Computed values

Formula	Symmetry	Functional	Result	measured
GaS	C2/m	DFT-HSE06	computed VBM–CBM gap 2.74 eV	GaS (beta polytype, hexagonal, P63/mmc): band gap = 2.53 eV (300 K, photomodulated reflectance)
SrPd3In2	P63/mmc	DFT-r2SCAN	450 nm reflectance 46 %; 550 nm reflectance 49 %; 633 nm reflectance 58 %; 650 nm reflectance 62 %	-
CuIn5S8	P-42m	DFT-r2SCAN	computed VBM–CBM gap 0.72 eV	CuIn5S8 (alloy, Fd-3m): band gap = 1.28 eV (300 K, photoresponse edge of a surface barrier)
arsenic trichloride	P212121	r²SCAN+rVV10	cell volume per atom 27.4 Å³/atom	-
Y2RhAl	P21/m	DFT-r2SCAN	real part of the dielectric function at 633 nm -8.4; dielectric loss factor ε″ at 633 nm wavelength 14	-
Na3Sb3O6(AsO4)2	P21/c	DFT-r2SCAN	arsenic 4p occupation number per atom 1.2; occupied As 4p band centre relative to the VBM -4.72 eV; oxygen 2p occupation number per atom 5.0; occupied O 2p band centre relative to the VBM -2.25 eV	-
Y4NBr3Cl2	C2/m	r²SCAN+rVV10	density of states at the Fermi level 0.068 per eV per atom	-
Co4NiAl5	P4/mmm	DFT-r2SCAN	density of states at the Fermi level 0.30 per eV per atom	-
Ni3Pa2O8	C2/m	r²SCAN+U shifted to the HSE06 gap	E_onset (direct absorption, α = 1/μm) 4.00 eV; computed excess of the optical onset over the energy gap 0.00 eV; E_onset (direct absorption, α = 10/μm) 4.45 eV; absorption coefficient at 589 nm from direct transitions 0.00 per μm; ideal solar conversion efficiency of a 0.5 micron thick PV cell without phonon-assisted absorption 0.0 %	-
NaY2SbO6	R3	DFT-r2SCAN	effective mass of electrons 0.57 m0	-
Ba3GaPu2O9	P-3m1	DFT-r2SCAN	total magnetic moment per atom 0.47 μB/atom	-
Ca4PdAu3	Pmm2	DFT-r2SCAN	interband imaginary permittivity ε″ at 3 eV 7.0; interband imaginary permittivity ε″ at 5 eV 4.3	-
C3H11N11O3	P-1	r²SCAN+rVV10 shifted to the HSE06 gap	E_onset (direct absorption, α = 1/μm) 4.43 eV; computed excess of the optical onset over the energy gap 0.09 eV; E_onset (direct absorption, α = 10/μm) 4.45 eV; absorption coefficient at 589 nm from direct transitions 0.00 per μm; ideal solar conversion efficiency of a 0.5 micron thick PV cell without phonon-assisted absorption 0.0 %	-
NaCdPO4	Pnma	DFT-r2SCAN	electron effective mass for density of states calculations 0.45 m0; effective conduction band density of states (300 K) 7.5e+18 cm⁻³; energy distance from the lowest conduction band to the next 1.31 eV; hole effective mass m_h* 4.2 m0; hole DOS effective mass 6.7 m0; effective density of states in the valence band at 300 K 4.4e+20 cm⁻³	-
Ca2InBi5	I4/mmm	r²SCAN+rVV10	shear modulus of elasticity 10.1 GPa; modulus of elasticity 28.3 GPa; Poisson ratio 0.40; ρ_calc 8.71 g cm⁻³; bulk modulus 47.8 GPa; universal elastic anisotropy index 2.4	-
La2Zn3Ge	Fmmm	DFT-r2SCAN	worst-axis ρ_0λ 40.9 ×10⁻¹⁶ Ω m²; transport spin polarization P_t 29 %	-
FeAl12	Im-3	DFT-r2SCAN	shortest Fe–Al bond length 2.66 Å	-
BaCaMg2Ag4	R-3m	DFT-r2SCAN	mean atoms-in-molecules (AIM) charge on Ba 1.20 e; mean atoms-in-molecules (AIM) charge on Ca 1.38 e; mean atoms-in-molecules (AIM) charge on Mg 1.36 e; mean atoms-in-molecules (AIM) charge on Ag -1.33 e	-
CeCrPO	P4/nmm	DFT-r2SCAN	shortest Ce–O bond length 2.32 Å; shortest Cr–P bond length 2.42 Å	-
Zr5Mn4Zn	P4/mmm	DFT-r2SCAN	average Bader volume per Zr atom 17.8 Å³; average Bader volume per Mn atom 19.8 Å³; average Bader volume per Zn atom 20.6 Å³	-
Ta5Mo4Fe	P4/mmm	r²SCAN + SOC	MAE/V 2.19 MJ/m³; MCA energy 2.2 meV per magnetic atom	-
CsBeCl3	C2/m	r²SCAN+rVV10	electron effective mass for density of states calculations 0.44 m0; effective conduction band density of states (300 K) 7.4e+18 cm⁻³; energy distance from the lowest conduction band to the next 0.21 eV; hole effective mass m_h* 6.0 m0; hole DOS effective mass 13 m0; effective density of states in the valence band at 300 K 1.2e+21 cm⁻³	-
La2FeC	Immm	r²SCAN+rVV10	total magnetic moment per atom 0.00 μB/atom	-
CsRb3Te2	P-4m2	r²SCAN+rVV10	hole effective mass in the ab plane 5.7 m0; hole eff. mass (c direction) 2.5 m0	-